At the rVV10 level, a sheet of ScNbSe2Te2 [Pmn21] (1 layer) shows a work function of 5.11 eV.

At the DFT (r2SCAN) level, a Nb6AsP5(010) slab [Imm2, no. 44] (5.0 Å slab) shows a work function of 4.52 eV.

According to DFT-PBEsol, a slab model of the (001) surface of HfPdSi (thickness ≈ 11 Å, Ni substituted for the outermost Si) has a work function of 3.76 eV.

According to DFT-PBE, the (100) surface of TiNbGe2Si2 [C2] (8.5 Å film) has a work function of 4.21 eV.

At the DFT-PBEsol level, a hexagonal MoP(11-20) slab (8.0 Å slab) shows a work function of 4.56 eV.

According to DFT-PBE, a slab model of the (110) surface of IrV (thickness ≈ 8 Å, Pt substituted for the outermost Ir) has a work function of 4.76 eV.

At the DFT-PBEsol level, the P_{S} defect in a sheet of ordered GeS0.25Se0.75 (on 1 of 4 sublattice sites) shows a work function of 4.55 eV.

According to DFT (r2SCAN), a sheet of graphite (C) [P63/mmc] (2 layers) (remark: doubtful) has a work function of 4.31 eV. Measurements on C (graphene, P63/mmc) find a work function of 4.5 eV (monolayer, UPS).